Within evGW0@PBEsol, HfZrN2Se (space group C2/m, no. 12) is found to have a calculated energy gap of 1.17 eV.
Within DD-RSH-CAM, ordered BaLuAgSe0.5S2.5 (space group Cm, no. 8) is found to have a calculated energy gap of 2.41 eV.
GaAlNP (space group Pmc21, no. 26) (at 6 gigapascals) was studied in HSEsol, where its calculated energy gap equals 1.07 eV.
MnGa4 (space group Im-3m, no. 229) was studied in PBEsol+SOC, where its calculated energy gap equals 0.00 eV. Experimentally, it has a band gap of 0 eV (a metal, no gap).
Within B3PW91, VNO (space group P21/c, no. 14) (with the lattice vectors of NbNO) is found to have a calculated energy gap of 1.80 eV.
ordered Mg0.5Zn0.5SiP2 (space group I-4, no. 82) was studied in HISS, where its calculated energy gap equals 2.32 eV.
ScCu4Cd (space group F-43m, no. 216) was studied in HSE, where its calculated energy gap equals 0.00 eV.
Within N12-SX, ordered LaIn0.5Al0.5 (space group Fm-3m, no. 225) is found to have a calculated energy gap of 0.00 eV.
Within PBE0, Ba2SrIn2As4 (space group C2/m, no. 12) is found to have a calculated energy gap of 1.42 eV.
Within GGA-PBEsol, ordered In0.2Ga0.6Al0.2P (space group R3m, no. 160) is found to have a calculated energy gap of 1.09 eV.
Within LC-ωPBE, full-Heusler NbFe2Al (space group Fm-3m, no. 225) (ε_biax = -1% in the (110) plane) is found to have a calculated energy gap of 5.57 eV.
VCo3Ga2 (space group P4/mmm, no. 123) was studied in HSEsol, where its calculated energy gap equals 0.00 eV.
YPt2Li (space group I4/mmm, no. 139) (with the lattice vectors of YPt2Cu) was studied in BEEF-vdW, where its calculated energy gap equals 0.00 eV.
Within HSE, Sr2AuSb (space group Fm-3m, no. 225) is found to have a calculated energy gap of 0.87 eV.
Rb2KCl3 (space group P-3m1, no. 164) (with the lattice vectors of Rb2KBr3) was studied in DD-RSH-CAM, where its calculated energy gap equals 8.48 eV.
Within GGA-PBEsol, Ta3Nb2Ag (space group P4/mmm) is found to have a calculated energy gap of 0.00 eV.